Computed values

According to PW91, hexagonal La2O2S (+2.4% uniaxial strain along [0001]) has a calculated energy band gap of 2.98 eV.

At the PBE0@PBE level, trigonal Al3P2As [#156] (-0.75% uniaxial strain along [1-100]) shows a calculated energy band gap of 2.83 eV.

At the LDA level, rhombohedral SrAl2TiO6 [#155] shows a calculated energy band gap of 1.82 eV.

At the HSE06@PBE level, a sheet of CdSeMoO6 shows a calculated energy band gap of 5.07 eV.

At the LDA level, monoclinic In5GaSb6 [#12] shows a calculated energy band gap of 0.00 eV.

Experiment gives MgZn2O3 (alloy, P63mc) a band gap of 3.99 eV (film, optical transmission). According to PW91, trigonal MgZn2O3 [#156] (+0.75% biaxial strain in the (0001) plane) has a calculated energy band gap of 1.25 eV.

At the r2SCAN+D4 level, In4TeSeS2 [P3m1] shows a calculated energy band gap of 0.43 eV.

As measured, PbSnO3 (Fd-3m) has a band gap of 2.8 eV (powder, UV-vis diffuse reflectance). According to PBE0@PBE, PbSnO3 [Amm2] has a calculated energy band gap of 2.77 eV.